* Cd4Se3S in P-43m: PBEsol+D3 atomic volume 26.7 Å³/atom
* tetragonal LaAuZn<sub>2</sub>Ge in I4mm: GGA-PBEsol atomic volume 19.6 Å³/atom
* orthorhombic ordered CuGa<sub>0.5</sub>Al<sub>0.5</sub>S<sub>2</sub> in Fmm2: SevenNet-0 (machine-learned potential) atomic volume 18.9 Å³/atom
* Si7Ge in Cm: BLYP atomic volume 22.1 Å³/atom
* orthorhombic Zr<sub>2</sub>S in Cmcm: r²SCAN atomic volume 20.4 Å³/atom
* orthorhombic ordered Rb<sub>2</sub>AgP<sub>0.5</sub>As<sub>0.5</sub> in Amm2: GGA-PBEsol atomic volume 31.1 Å³/atom
* tetragonal ScPtAg in P4/nmm: PET-MAD-S 1.6 (machine-learned potential) atomic volume 18.1 Å³/atom
* LaCoNiAs2 in I-4m2: GGA-PBEsol atomic volume 16.7 Å³/atom
* orthorhombic MnCu<sub>5</sub>Ge<sub>2</sub> in Amm2: HSE (remark: not the ground state) atomic volume 13.4 Å³/atom
* orthorhombic Sr<sub>2</sub>Sc<sub>4</sub>S<sub>5</sub>O<sub>3</sub> in Amm2: GGA-PBEsol atomic volume 17.7 Å³/atom
* monoclinic PdNb<sub>2</sub>Se<sub>5</sub>S in Cm: r2SCAN+D3(BJ) atomic volume 21.6 Å³/atom
* Sn2GeSe4 in C2/m: HSE atomic volume 25.9 Å³/atom
* hexagonal Y<sub>3</sub>MnAl<sub>3</sub>SiGe in P-6: r²SCAN (remark: doubtful) atomic volume 19.5 Å³/atom
* orthorhombic ordered Mg<sub>0.5</sub>Zn<sub>0.5</sub>VO<sub>3</sub> in Amm2: r²SCAN atomic volume 13.9 Å³/atom
* monoclinic NaAlP<sub>2</sub>Se<sub>6</sub> in C2: r2SCAN+rVV10 atomic volume 24.3 Å³/atom
* monoclinic CsRb<sub>2</sub>Au<sub>3</sub>Sb<sub>2</sub> in C2/m: PET-MAD-S 1.6 (machine-learned potential) atomic volume 34.1 Å³/atom
* tetragonal ScCuOS in P4/nmm: r²SCAN atomic volume 13.6 Å³/atom
* triclinic ordered Sn<sub>1.25</sub>Ge<sub>0.25</sub>Si<sub>1.5</sub>N<sub>4</sub> in P1: HSE atomic volume 12.9 Å³/atom
* trigonal BaSr<sub>2</sub>FeSn<sub>2</sub>O<sub>9</sub> in P-3m1: HSE atomic volume 13.0 Å³/atom
* tetragonal CaAuCuGe<sub>2</sub> in I-4m2: r²SCAN atomic volume 18.9 Å³/atom
* trigonal Cu<sub>2</sub>Al<sub>3</sub> in P-3m1: SOGGA11 atomic volume 15.7 Å³/atom
* B20 ruthenium monosilicide: MACE-MPA-0 (machine-learned potential) atomic volume 13.2 Å³/atom
* tetragonal ordered ZnS<sub>0.2</sub>Se<sub>0.8</sub> in I-4: GGA-PBEsol atomic volume 21.7 Å³/atom
* rhombohedral tin sesquiselenide in R-3c: GGA-PBEsol atomic volume 27.4 Å³/atom
* tetragonal ordered Sr<sub>0.5</sub>Ca<sub>1.5</sub>CuSb in P-4m2: r²SCAN atomic volume 26.7 Å³/atom
* orthorhombic Mg<sub>2</sub>AgPd<sub>3</sub>Zn<sub>2</sub> in Fmmm: HSE (remark: doubtful: it relaxed to a cell whose proportions differ from the given one's by over 8%) atomic volume 15.4 Å³/atom
* hexagonal LaNiGa in P6<sub>3</sub>/mmc: r²SCAN atomic volume 21.3 Å³/atom [observed: LaNiGa (P21/c): volume = 20.64 Å³/atom (diffraction)]
* trigonal Ce<sub>2</sub>N<sub>2</sub>Se in P-3m1: r²SCAN atomic volume 18.7 Å³/atom
* triclinic ordered CdAs<sub>1.75</sub>P<sub>0.25</sub> in P1: GGA-PBEsol atomic volume 26.5 Å³/atom
* hexagonal La<sub>6</sub>Pt<sub>4</sub>NiAuIn<sub>6</sub> in P-62m: r²SCAN atomic volume 23.9 Å³/atom
* Ag3Cu in P4/mmm: r²SCAN atomic volume 15.8 Å³/atom
* Sc6P2As3Sb in C2/m: HISS+SOC atomic volume 20.6 Å³/atom